Simulation summary

Crystal; Symmetry; Case; measured; Functional; Remark; Result
Nb5Ta; C2/m; -; -; DFT-r2SCAN; -; "density ρ 9.911 g/cm³; mean distance to the closest neighbouring atom 2.849 angstrom; a-axis lattice constant 10.42 angstrom; b lattice parameter 3.306 angstrom; unit cell dimension c 6.607 angstrom; lattice parameter β (conventional cell) 108.1 deg"
InSbSe3; Cmc21; -3% uniaxial strain along [100]; unstrained InSbSe3 (Pnma): band gap = 0.92 eV (optical measurement); HSE06+D3(BJ); -; calculated minimum direct band gap 1.554 eV
ZnSiSb2; I-42d; -; -; DFT-PBEsol; -; E_f 0.05 eV atom⁻¹
GaB2P2Sb; P3m1; -; -; AK13; -; calculated E_gap 0.62 eV
ordered In0.2Al0.8N; R-3m; -; -; DFT-PBEsol; without LO-TO splitting; ω_max(Γ) 789 cm^-1
Re3Si4; I4/mmm; under an applied pressure of 4 GPa; -; DFT-r2SCAN; -; electronic density of states near the Fermi level (within about 0.2 eV) 0.374 states/eV per atom
AlB2P2As; Imm2; at 5 GPa; -; DFT-r2SCAN; -; V/N 14.5 Å3/atom
BeZn2SeTe2; P63mc; -; -; PBE0; -; calculated minimum direct band gap 2.451 eV